DFT results

- Al2Ga4SbPAs4 (Cm): MACE-MPA-0 (machine-learned potential) bulk modulus 67 GPa
- orthorhombic RuAl2 (Fddd), -1% biaxial strain in the (001) plane: PET-OMAD-S (machine-learned potential) V/N 13.5 Å³ per atom
- cubic Hf2Co6B (Fm-3m): WC DOS near EF (about ±0.2 eV) 0.770 states/eV per atom, spin polarisation near the Fermi level -3.61 %, largest local magnetic moment (spin contribution) 0.451 μ_B, E_MCA (positive: easy axis, negative: easy plane) 0.000 meV atom⁻¹, Ku 0.000 MJ/m³, mL (most magnetic element) 0.020 μ_B
- rhombohedral Mo3Ru3Ga2 (R3m), +1% biaxial strain in the (0001) plane: DFT-r2SCAN unit cell dimension a 4.380 Å, c-axis lattice parameter 21.06 Å, volumetric mass density 10.40 g/cm³, average nearest-neighbor distance 2.605 Å, min. Mo–1NN distance 2.571 Å, d_max from Mo to its first coordination shell 2.689 Å
- tetragonal WFe3Ni4 (I4/mmm), at 2 GPa: DFT-PBEsol theoretical Eg 0.00 eV
- rhombohedral Mg4Pt2PdIn (R-3m), on the lattice of Mg4Pt2PdAg: SOGGA11 DOS near EF (about ±0.2 eV) 0.274 states/eV per atom
- tetragonal MnCuSn (I4mm), at 8 GPa: PBEsol+SOC DOS near EF (about ±0.2 eV) 0.845 states/eV per atom, largest local magnetic moment (spin contribution) 2.972 μ_B, max. abs. orbital moment on a single atom 0.024 μ_B
- hexagonal Ca4PdCuZn2 (P-6m2): HSE03 theoretical Eg 0.00 eV
- monoclinic Si (C2/m): r2SCAN0 theoretical Eg 1.52 eV [lab value: Si (phase not stated): band gap 1.12 eV (near room temperature)]
- hexagonal VCo3 (P63/mmc), -3% biaxial strain in the (0001) plane: DFT-PBEsol V/N 9.9 Å³ per atom [lab value: unstrained VCo3 (P6/mmm): volume 11.21 Å³/atom (diffraction)]
- hexagonal ErSH (P-6m2): DFT-r2SCAN net spin moment 1.00 Bohr magnetons per atom
- monoclinic MgSn2HgTe4 (P2/m): LAK DOS near EF (about ±0.2 eV) 0.296 states/eV per atom